Computed values

r²SCAN run on Er5Pd2Au (#130) (remark: 4f moments left out) finished: maximum atomic magnetic moment μ_max = 0.05 μ_B, magnetization = 0.05 T, Fermi-level spin polarization magnitude = 3 %, E(lowest non-FM order) − E(FM) = 5 meV per magnetic atom
r²SCAN run on BaMn2AsN (#63) finished: maximum atomic magnetic moment μ_max = 3.35 μ_B, magnetization = 0.00 T, E(lowest non-FM order) − E(FM) = -440 meV per magnetic atom
r²SCAN0 run on Sr3Y8CuF32 (#6) (remark: the magnetic order is undecided) finished: maximum atomic magnetic moment μ_max = 0.84 μ_B, magnetization = 0.02 T
r²SCAN run on Sc2As (#139) finished: maximum atomic magnetic moment μ_max = 0.44 μ_B, magnetization = 0.20 T, Fermi-level spin polarization magnitude = 0.00 %, E(lowest non-FM order) − E(FM) = 11.4 meV per magnetic atom
r²SCAN+U+rVV10 run on NiMoO4 (#148) finished: maximum atomic magnetic moment μ_max = 1.68 μ_B, magnetization = 0.00 T, E(lowest non-FM order) − E(FM) = -26 meV per magnetic atom; vs measured: NiMoO4 (C2/m): ordered moment 1.45 μB (for Ni, 1.5 K, neutron powder diffraction)
r²SCAN run on Fe2RhAu2 (#139) (remark: the magnetic order is undecided) finished: maximum atomic magnetic moment μ_max = 3.35 μ_B, magnetization = 1.17 T, Fermi-level spin polarization magnitude = 64 %, E(lowest non-FM order) − E(FM) = 0.9 meV per magnetic atom
r²SCAN run on TiHg2 (#194) finished: maximum atomic magnetic moment μ_max = 1.16 μ_B, magnetization = 0.00 T, Fermi-level spin polarization magnitude = 0.00 %, E(lowest non-FM order) − E(FM) = -16 meV per magnetic atom
r²SCAN run on TaCo (#221) finished: maximum atomic magnetic moment μ_max = 1.69 μ_B, magnetization = 0.74 T, Fermi-level spin polarization magnitude = 32 %, E(lowest non-FM order) − E(FM) = 47.7 meV per magnetic atom
r²SCAN run on Fe6Ni7Al14 (#148) finished: maximum atomic magnetic moment μ_max = 1.34 μ_B, magnetization = 0.00 T, Fermi-level spin polarization magnitude = 0.00 %, E(lowest non-FM order) − E(FM) = -40 meV per magnetic atom
r²SCAN run on Mn4InAl5 (P4/nmm) finished: maximum atomic magnetic moment μ_max = 3.14 μ_B, magnetization = 0.00 T, Fermi-level spin polarization magnitude = 0.00 %, E(lowest non-FM order) − E(FM) = -23 meV per magnetic atom
r²SCAN+rVV10 run on CuNi(CN)4 (Cmcm) finished: maximum atomic magnetic moment μ_max = 0.70 μ_B, magnetization = 0.00 T, E(lowest non-FM order) − E(FM) = -1 meV per magnetic atom
r²SCAN+rVV10 run on NiSeS (Pmn21) finished: maximum atomic magnetic moment μ_max = 1.21 μ_B, magnetization = 0.00 T, E(lowest non-FM order) − E(FM) = -141 meV per magnetic atom